compound & symmetry & system & theory & remark & result & observed \\
\hline
Y3NiZn2Al3 & P-62m & - & HSE06 hybrid DFT & - & calculated bandgap energy 0.0 eV & - \\
In4TeSe2S & Pm & Ge_In (site 4 of 8), 1-in-16 replacement & DFT-LDA & doubtful & cell spin magnetic moment 0.441 Bohr magnetons; largest local magnetic moment (spin contribution) 0.076 Bohr magnetons & - \\
ordered MoGe0.5Si1.5 (110) & P4mm & 9.1 Å thin film & mBEEF & - & density of states within about 0.2 eV of the Fermi energy 0.409 states/eV per atom & - \\
Ta2WMn (110) & P4/mmm & 6.6 Å thin film & r2SCAN meta-GGA & doubtful & vacuum work function 4.8 eV & - \\
SnGe7SeTe7 & P1 & - & PBEsol0 & - & calculated largest spacing between adjacent energy levels near the Fermi level 0.863 eV; calculated HOMO-LUMO energy gap ΔEHL 0.863 eV & - \\
stannite-type copper zinc tin selenide & - & - & DFT-LDA & - & calculated largest spacing between adjacent energy levels near the Fermi level 0.420 eV; calculated HOMO-LUMO energy gap ΔEHL 0.000 eV & Cu2ZnSnSe4 (tetragonal (kesterite or stannite), I-4): band gap = 0.93 eV (300 K, spectroscopic ellipsometry) \\
Zr8IrPt15Ag8 & I-4m2 & - & HSE06 hybrid DFT & - & density of states within about 0.4 eV of the Fermi energy 0.309 states/eV per atom & - \\
Ag3As2O8 & P-1 & neutral Ag vacancy (5-fold site), 26-atom cell & r2SCAN+SOC & - & density of states within about 0.4 eV of the Fermi energy 0.272 states/eV per atom & - \\